{"compound": "hexagonal Ni17Pr2", "space_group": "P63/mmc", "method": "r2SCAN", "remark": "4f moments left out", "maximum on-site magnetic moment [μ_B]": 0.66, "magnetic polarization J [T]": 0.44, "unsigned degree of spin polarisation at E_F [%]": 66, "energy of the lowest non-ferromagnetic order relative to the ferromagnetic state [meV per magnetic atom]": 19}
{"compound": "YCuMg3S5", "space_group": "C2/m", "method": "HSE06", "theoretical E_gap [eV]": 2.4}
{"compound": "orthorhombic barium platinate (BaPtO3)", "space_group": "Pbca", "method": "r2SCAN", "⟨γ⟩_Wulff [J/m²]": 0.74, "fraction of the Wulff shape covered by the predominant {hkl} family [%]": 49, "equilibrium crystal shape (ECS) flatness": 1.05, "elongation of the equilibrium crystal shape": 3.15, "sphericity (Wulff construction)": 0.79, "nanoparticle formation energy (size 5 nm) [eV atom⁻¹]": -1.631}
{"compound": "monoclinic NiCoSi2", "space_group": "P21", "system": "pair: Co Ni", "method": "a learned potential, in random cells that it relaxed and DFT didn't", "chemical ordering energy from an ML potential on its own optimized structures, without DFT reoptimization [meV per atom]": 2}
{"compound": "tetragonal Mg2PbO4 (001) surface", "space_group": "P4122", "method": "r2SCAN", "IP [eV]": 6.2}
{"compound": "monoclinic UPb3O6", "space_group": "C2/c", "method": "r2SCAN", "atomic volume [Å³/atom]": 18, "lab value": "UPb3O6 (Pnma): volume = 17.39 Å³/atom (diffraction)"}
{"compound": "tetragonal ZnMo2Si2 (211) surface", "space_group": "P4/mbm", "system": "slab: large", "method": "r2SCAN", "adsorption energy E_ads of C at the r2SCAN level [eV]": 2.09, "adsorption energy E_ads of O at the r2SCAN level [eV]": -1.00, "difference in adsorption energies (C minus O) at the r²SCAN level [eV]": 3.08}
{"compound": "Cd3SnSF6", "space_group": "P1", "method": "r2SCAN", "mass density [g/cm^3]": 5.65, "energy above the lowest-energy combination of other phases [meV per atom]": 58, "cohesive energy per atom [eV atom⁻¹]": 3.44}